DFT results

## FeBr<sub>3</sub> in #148, at 0.5 gigapascals
LDA+U results
largest local spin magnetic moment μ<sub>spin</sub>: 3.876 Bohr magnetons
observed: FeBr3 (R-3) at ambient pressure: ordered moment = 4.9 μB (single crystal, for Fe, 4.8 K, single-crystal neutron diffraction)

## Sr<sub>3</sub>Sc<sub>2</sub>O<sub>7</sub> in #139
SCAN+rVV10 results
cell volume per atom: 14.4 A^3/atom

## NbSeS in #166
rMS-RPBEl results
density of states within about 0.2 eV of the Fermi energy: 0.617 states/eV per atom

## In<sub>2</sub>AlBSb<sub>4</sub> in #38
TPSS results
cell volume per atom: 29.5 A^3/atom

## B2 RhFe in #221, constrained to the RhGa lattice
WC results
calculated energy band gap: 0.00 eV

## MgPt<sub>6</sub>Ga in #123
MACE-MPA-0 (machine-learned potential) results
compression modulus: 189 GPa

## Fe<sub>2</sub>Pd<sub>3</sub>Ni<sub>3</sub> in #47, biaxially strained by -1% in the (001) plane
vdW-DF results
magnetization M: 1.14 μB per atom

## rutile NbO<sub>2</sub>
LDA results
density of states within about 0.2 eV of the Fermi energy: 0.494 states/eV per atom
total energy with respect to the I41/a structure: 19.32 meV atom⁻¹

## Sn4FeAl2O in P-3m1
HSE06 results
magnetization M: 0.30 μB per atom

## PbGe2Si5 in Pmm2, at 8 GPa
r2SCAN results
lattice parameter a: 3.885 Å
b: 3.883 Å
c: 11.09 Å
crystal density: 4.894 g/cm³
average nearest-neighbor distance: 2.358 Å
distance from germanium to the closest atom in its first coordination shell: 2.342 Å

## Ti3AlC in Pm-3m
OFR2 results
density of states within about 0.2 eV of the Fermi energy: 0.591 states/eV per atom

## Y<sub>2</sub>PdAu<sub>3</sub>Ga<sub>4</sub> in #115
r2SCAN results
cell volume per atom: 19.2 A^3/atom

## Pb3CdSe4 in Amm2, at 3 GPa
r2SCAN+rVV10 results
largest Se–ligand distance in the first coordination shell: 3.106 Å
relative volume change: -6.506 %

## Y<sub>2</sub>Se<sub>3</sub> in #206
PBEsol results
direction-averaged hole mass m<sub>h</sub> (harmonic mean): 0.565 m₀

## V<sub>5</sub>Cr<sub>3</sub> in #123
mBEEF results
density of states within about 0.2 eV of the Fermi energy: 1.145 states/eV per atom

## Ba<sub>3</sub>In<sub>2</sub>As<sub>2</sub>P<sub>2</sub> in #8, biaxially strained by +1.5% in the (001) plane
r2SCAN results
E(ε) − E(0): 3.017 meV atom⁻¹
avg. in-plane stress (+ = tension): 1.094 GPa